PET-OMat-S (machine-learned potential) predicts that titanium niobium oxide (TiNbO4) (space group No. 115) (at 7.5 GPa) has a V/N of 10 Å³/atom. PBE gives corundum-type Ti2O3 (space group R-3c) a V/N of 11 Å³/atom. When Ti2O3 (R-3c) is measured, the volume is 10.53 Å³/atom (diffraction). PET-OMat-S (machine-learned potential) gives MnFeAlAs (space group P21) a V/N of 13 Å³/atom. PBEsol predicts that Br2Ca4NSb (space group No. 119) (at 1 GPa) has a V/N of 25 Å³/atom. Vashishta (force field) gives β-tridymite silica (+0.8% uniaxial strain along [0001]) a V/N of 17 Å³/atom. Measurements on unstrained SiO2 (P63/mmc) find a volume of 15.23 Å³/atom (diffraction). r2SCAN gives In3Te2S (space group I4/mmm) (at 3 GPa) a V/N of 26 Å³/atom. PET-MAD-S 1.6 (machine-learned potential) gives scandium yttrium nitride (Sc2YN3) (space group No. 139) a V/N of 13 Å³/atom. MEAM (force field) predicts that CoPd (space group Pmmn) (+0.75% biaxial strain in the (010) plane) (remark: doubtful: it relaxed to a cell whose proportions differ from the given one's by over 8%) has a V/N of 13 Å³/atom.